Formula & Space group & System & Method & Remark & Result & measured \\
\hline
Ru4Cu3O12 & No. 204 & P incorporated on the O sublattice, 1 in 24 & DFT-r2SCAN & doubtful: a label or description may not fit the structure that was computed & average bond length at the dopant site (3 nearest neighbors) 1.981 Å & - \\
Ba2CuO2F2 & No. 139 & neutral F vacancy defect, 35-atom cell & HSE12 & - & N(E) within ~0.4 eV of EF 0.069 states/eV per atom & - \\
Nb3MoCo8 & No. 156 & - & PET-OMat-S (machine-learned potential) & - & elastic constant C44 75.99 GPa; Poisson's ratio from the Hill-averaged bulk and shear moduli 0.293 & - \\
Hf6N5 & C2/m & - & DFT-PBEsol & - & Debye temperature from elastic wave velocities 445.4 K & - \\
HfZrMoZn(110) surface & No. 99 & 9.5 Å film & DFT-r2SCAN & - & calculated band gap 0.00 eV & - \\
In4Al3P2As5 & No. 8 & Sn incorporated on the As sublattice (site 1 of 5), 1 in 15 & DFT-HSE06 & - & ΔE_sub 2.38 eV & - \\
Ru2RhAl3(10-10) surface & No. 164 & 18.2 Å film & DFT-PBEsol & - & work function 4.53 eV & - \\
YCuP(11-20) surface & No. 187 & 9.7 Å film & DFT-r2SCAN & - & calculated band gap 0.00 eV & - \\
scheelite ScVO4 & - & Re incorporated on the vanadium sublattice, 1 in 8 & LAK & - & calculated widest gap in the density of states around EF 1.573 eV; calculated energy separation between the highest filled and lowest empty states 0.497 eV & undoped ScVO4 (I41/amd): optical gap 3.49 eV (77 K, lowest band of the luminescence excitation spectrum) \\
SrYAgSTe2(010) surface & No. 63 & 14.3 Å film & DFT-HSE06 & - & E_vac − E_VBM 3.88 eV & - \\
Zr4Al(001) surface & No. 87 & 8.5 Å film & DFT-HSE06 & - & calculated band gap 0.00 eV & - \\
Al6PAsSb4 & No. 1 & - & LAK & - & calculated widest gap in the density of states around EF 1.401 eV; calculated energy separation between the highest filled and lowest empty states 1.401 eV & - \\
Sr2AuAl7 & No. 99 & Ga incorporated on the Al sublattice (site 1 of 5), 1 in 28 & optB88-vdW & - & N(E) within ~0.4 eV of EF 0.290 states/eV per atom & - \\
Zn2In2S5 & R3m & Br substituting for S (next to 1 Zn), 1 in 20 & rVV10 & - & ΔE_sub 0.28 eV & - \\
Rb2K2HgP2 & No. 166 & Al incorporated on the Hg sublattice, 1 in 4 & DFT-PBEsol & doubtful: the moment doesn't fit the electron count, so bands are partly filled on this k-mesh & M_tot per cell 0.750 μB; maximum site-projected spin moment 0.027 μB & - \\
TiTa4NbGe3 & No. 146 & - & PET-OMat-S (machine-learned potential) & - & highest Γ-point phonon frequency of the simulation cell 271.7 cm-1 & - \\